Simulation summary

Within r2SCAN+SOC, Ti3C2Ge [P63/mmc] is found to have a calculated band gap of 0.0 eV. Experimentally, it has a band gap of 0 eV (MAX phase, a metal, no gap).
Within r2SCAN-L, WNi3Zn2 [P4/mmm, No. 123] is found to have a calculated band gap of 0.0 eV.
Within DFT-PBEsol, W2V3MoCr2 [I4mm, No. 107] is found to have a calculated band gap of 0.0 eV.
Rb2NaLiTe2 [P-4m2, No. 115] was studied in DD-r2SCANH, where its calculated band gap equals 3.9 eV.
LiInC [F-43m, No. 216] was studied in TM (remark: doubtful: the gap is so narrow that the bands may be crossed or inverted), where its calculated band gap equals 0.1 eV.
CsMgAgS2 [Cmme] (-1.5% biaxial strain in the (010) plane) was studied in r2SCAN+D3(BJ)-ATM+SOC, where its calculated band gap equals 2.6 eV.
Within PBE0, Mg5ZnTeS2Se3 [P1] is found to have a calculated band gap of 3.9 eV.
Within LC-ωPBE, YGa4AlN6 [P3m1, No. 156] is found to have a calculated band gap of 8.2 eV.
Ga2S3 [Imm2, No. 44] was studied in hybrid DFT (HSE06), where its calculated band gap equals 2.6 eV. As measured, Ga2S3 (monoclinic, Cc) has a band gap of 3.05 eV (single crystal, 300 K, thermoreflectance).
Within HSE06+D3(BJ), AsF3 [Pna21, No. 33] (external pressure of 4.5 GPa) is found to have a calculated band gap of 6.5 eV.
Within hybrid DFT (HSE06), TiSiC2 [P-4m2, No. 115] (external pressure of 5 GPa) is found to have a calculated band gap of 1.5 eV.
ZrSSe [P3m1] was studied in revTPSS, where its calculated band gap equals 0.7 eV. In experiments on ZrSSe (P-3m1), the band gap is 1.46 eV (single crystal, n-type, approximate).
Al4SiC4 [P63mc, No. 186] was studied in DFT (LDA), where its calculated band gap equals 1.1 eV. In experiments on it, the band gap is 2.5 eV (hexagonal wurtzite-type Al4SiC4, phase modulated spectroscopic ellipsometry).
InGaAl3As5 [R3m, No. 160] (same cell size and shape as InGaAl3P5) was studied in HISS, where its calculated band gap equals 1.6 eV.
Within DD-r2SCANH, B2SbAs [P-4m2, No. 115] is found to have a calculated band gap of 1.4 eV.
Within hybrid DFT (HSE06), BaSiN2 [I-42d] (+0.8% biaxial strain in the (110) plane) is found to have a calculated band gap of 3.3 eV. Experimentally, unstrained BaSiN2 (Cmce) has a band gap of 4.1 eV (powder, diffuse reflectance).
Within HSEsol, Ta3Nb4 [I4/mmm, No. 139] is found to have a calculated band gap of 0.0 eV.
Within HSEsol, Cd6SeS5 [P-62m] is found to have a calculated band gap of 1.3 eV.
Within hybrid DFT (HSE06), MgZn2S2Te [Imm2, No. 44] (-1.6% uniaxial deformation along [100]) is found to have a calculated band gap of 1.9 eV.
Within DFT-PBEsol, MnTiO3-I is found to have a calculated band gap of 1.1 eV.
LiAgZnIn [F-43m] (on the lattice of PdAgZnIn) was studied in hybrid DFT (HSE06), where its calculated band gap equals 0.0 eV.
Within DFT-PBEsol, BaS3 [P-421m, No. 113] is found to have a calculated band gap of 1.3 eV. In the lab, BaS3 (P-421m) shows a band gap of 2.51 eV (nanostructure, diffuse reflectance).
ZrO2 [Pca21, No. 29] was studied in hybrid DFT (HSE06), where its calculated band gap equals 5.5 eV. When ZrO2 (P21/c) is measured, the band gap is 5.5 eV.
AgGaC4P2N2 [Cmm2, No. 35] was studied in hybrid DFT (HSE06), where its calculated band gap equals 4.3 eV.
Within HSEsol, LaIr [P63/mmc, No. 194] is found to have a calculated band gap of 0.0 eV.
MgIrGa [I4mm, No. 107] was studied in HISS, where its calculated band gap equals 0.0 eV.
Within TASK, Sr2AlNbO6 [Fm-3m, No. 225] ((001) plane strained biaxially by +1%) is found to have a calculated band gap of 3.9 eV.
Within RS-DDH, SrPbCdO2ICl [Cm] (on the lattice of CaPbCdO2ICl) is found to have a calculated band gap of 4.4 eV.
Within evGW0@r2SCAN, CsIF6 [R-3, No. 148] ((10-10) plane strained biaxially by -2%) is found to have a calculated band gap of 7.3 eV.
CoNi2Ga [P4/mmm, No. 123] (same cell size and shape as PtNi2Ga) was studied in LAK, where its calculated band gap equals 0.0 eV.
Within DFT-PBEsol, pyrite-type GeN2 ((001) plane strained biaxially by +1.5%) is found to have a calculated band gap of 2.1 eV.
Within PBE0-1/3, CaMgAsBr [P4/nmm] is found to have a calculated band gap of 3.1 eV.